First-principles data

formula  space group  system  experimental value  method  remark  result
D023 zirconium trialuminide (100)  -  d$_{slab}$ = 8.0 Å  -  EAM (force field)  -  surface energy σ 1.02 J/m²
hexagonal TiGeO$_4$  P6$_3$mc, hexagonal  -  -  rigid-ion Morse (force field)  doubtful: the cell and its end members may not have kept one structure  energy of mixing ΔE$_{mix}$ (reference states: TiO$_2$ and GeO$_2$, both in space group P63/mmc) 0.754 meV/atom
trigonal hafnium diboride (HfB$_2$)  P-3m1, trigonal  neutral hafnium vacancy, 54-atom simulation cell  -  r2SCAN  -  average displacement of first-nearest-neighbor atoms away from the defect site -0.022 Å; maximum host-atom displacement Δr$_{max}$ 0.035 Å
6H-cadmium iodide  P3m1, trigonal  -  CdI2 (P63mc): smallest direct gap 3.8 eV (at an unstated temperature, by optical reflectivity, on a single crystal)  r2SCAN+D4  -  computed minimum direct energy gap 2.864 eV